Simulation summary

compound	symmetry	system	functional	remark	result	experiment
ZrTi$_{2}$H$_{4}$	Fd$\bar{3}$m	Sn$_{Ti}$, sublattice concentration 1/16	DFT (PBEsol)	-	ΔE$_{sub}$ -0.78 eV	-
Cd4ZnHgS3Te3	Cm	-	HSE06 hybrid DFT	-	volume per atom 29.1 Å³/atom	-
Sr$_{2}$Zn$_{6}$Ga$_{3}$	P$\bar{6}$2m	-	r2SCAN meta-GGA	-	DOS within ~0.4 eV of E$_{F}$ 0.383 states/eV per atom	-
rutile GeO$_{2}$	P4$_{2}$/mnm	W$_{Ge}$, sublattice concentration 1/16	r2SCAN meta-GGA	-	calculated largest energy gap near the Fermi level 1.525 eV; calculated occupied-unoccupied gap 0.000 eV	undoped GeO2 (rutile, P42/mnm): band gap 4.68 eV (10 K, optical absorption)
Zn3Mo2O9	P21/m	V substituting for Mo (site 1 of 2), 1 in 4	r2SCAN meta-GGA	-	average distance from the dopant site to its 4 nearest neighbors 1.716 Å; change in cell volume per atom -3.137 %	-
Ba$_{9}$In$_{4}$N	P$\bar{1}$	Bi$_{In}$, sublattice concentration 1/8	r2SCAN+D4	-	DOS within ~0.4 eV of E$_{F}$ 0.877 states/eV per atom	-
Rb$_{2}$CuAuCl$_{6}$(100) slab	I4/mmm	thickness t = 3.5 Å	r2SCAN+D3(BJ)	-	calculated smallest direct gap 0.369 eV	-
Ir$_{3}$Ru	Fmmm	-	optB88-vdW	-	DOS within ~0.4 eV of E$_{F}$ 0.943 states/eV per atom	-
Sc$_{2}$ZrCo$_{3}$	P4/mmm	-	SevenNet-0 (machine-learned potential)	-	G$_{H}$ 28.17 GPa; Young's modulus (Voigt–Reuss–Hill average) 79.05 GPa; C$_{11}$ 162.6 GPa; C$_{12}$ 115.0 GPa; C$_{13}$ 122.1 GPa; C$_{33}$ 183.7 GPa	-
Ta$_{2}$Mo$_{3}$S$_{5}$Se$_{5}$	Cm	-	SG4	doubtful: it includes the strain energy of another functional's geometry	formation enthalpy -0.88 eV atom⁻¹	-
Pt$_{2}$AgGa$_{2}$(100) slab	P4/mbm	thickness t = 3.7 Å	r2SCAN+SOC	-	DOS within ~0.2 eV of E$_{F}$ 0.479 states/eV per atom	-
Rh$_{3}$NiB$_{2}$	C2/m	-	N12	-	DOS within ~0.4 eV of E$_{F}$ 0.641 states/eV per atom	-
τ4-FeAl$_{3}$Si$_{2}$	Pbcn	Zn$_{Si}$, sublattice concentration 1/8	DFT (PBEsol)	-	ΔE$_{sub}$ 0.68 eV	-
SrPd$_{2}$In(10$\bar{1}$0) slab	R$\bar{3}$m	thickness t = 8.0 Å	HSE06 hybrid DFT	-	calculated band gap E$_{g}$ 0.00 eV	-
ScGeBiTe$_{4}$	-	2D sheet	r2SCAN meta-GGA	doubtful	EA 4.99 eV	-
V4C3	Cmmm	neutral C interstitial, 28-atom cell	r2SCAN meta-GGA	-	DOS within ~0.4 eV of E$_{F}$ 0.521 states/eV per atom	-
MgScNi	P4/mmm	-	SevenNet-0 (machine-learned potential)	doubtful: it relaxed to a cell whose proportions differ from the given one's by over 8%; without LO-TO splitting	highest Γ-point phonon frequency 274 cm-1	-
Mg$_{6}$MnGa$_{2}$(10$\bar{1}$0) slab	P$\bar{6}$2m	thickness t = 6.9 Å	vdW-DF-cx	not the ground state	workfunction 3.91 eV	-
GaNbO$_{4}$	I$\bar{4}$	-	N12-SX	-	calculated largest energy gap near the Fermi level 6.908 eV; calculated occupied-unoccupied gap 6.908 eV	-
AgInSe$_{2}$	-	(11$\bar{2}$0)-oriented slab, slab thickness of about 9 Å, surface indexed in the ordered cell	HSE06 hybrid DFT	-	calculated smallest direct gap 1.494 eV	-
alpha-Cu$_{3}$V$_{2}$O$_{8}$	-	-	HSE06 hybrid DFT	-	calculated largest energy gap near the Fermi level 2.915 eV; calculated occupied-unoccupied gap 2.915 eV; maximum spin magnetic moment on a single atom 0.761 μB	band gap 2.18 eV (powder, diffuse reflectance)
BaAg$_{2}$SnTeS$_{2}$Se	P1	-	DFT (PBEsol)	-	ρ 5.727 g/cm³; average nearest-neighbor distance 2.588 Å; lattice constant a 6.436 Å; lattice parameter b 6.542 Å; cell length c 6.618 Å; avg. distance from S to its 2 NNs 2.440 Å	-
Ti$_{7}$Sn$_{4}$	R$\bar{3}$m	-	r2SCAN+D3(BJ)-ATM	-	DOS within ~0.4 eV of E$_{F}$ 0.946 states/eV per atom	-
ZrCuGa	Pnma	(010) surface, 8.3 Å film	r2SCAN meta-GGA	-	workfunction 4.32 eV	-
HgTeCl	P$\bar{1}$	2D sheet, 2 ML	mBEEF	-	electron band mass 0.23 m_e	-
Ta$_{5}$CN$_{4}$	P$\bar{6}$m2	P$_{N}$ (site 2 of 2), sublattice concentration 1/16	DFT (PBEsol)	-	ΔE$_{sub}$ 2.99 eV	-
Ge$_{11}$Si	P31m	neutral Li$_{i}$, Ge-rich limit, 72-atom supercell	r2SCAN meta-GGA	-	E$_{form}$ 0.18 eV	-
RuPt$_{2}$Al$_{4}$	R$\bar{3}$m	-	PET-MAD-S 1.6 (machine-learned potential)	-	volume per atom 15.1 Å³/atom	-
Ba₂LaRuO₆	R3̄	neutral La on the Ba site, 30-atom simulation cell	HSE12s	not the ground state; doubtful	calculated largest energy gap near the Fermi level 1.103 eV	-
Ba2AuSb	Fm-3m	(110) surface, 11.5 Å film	HSE06 hybrid DFT	-	IP 3.22 eV	-
HfNbSe$_{3}$Te	Pm	-	rVV10	-	DOS within ~0.4 eV of E$_{F}$ 0.525 states/eV per atom; G$_{H}$ 23.62 GPa; Young's modulus (Voigt–Reuss–Hill average) 58.51 GPa; Poisson's ratio (Hill) 0.238	-
Hf$_{2}$CrIn	P4/mmm	neutral V$_{Cr}$, supercell size: 32 atoms	r2SCAN meta-GGA	-	DOS within ~0.4 eV of E$_{F}$ 0.660 states/eV per atom	-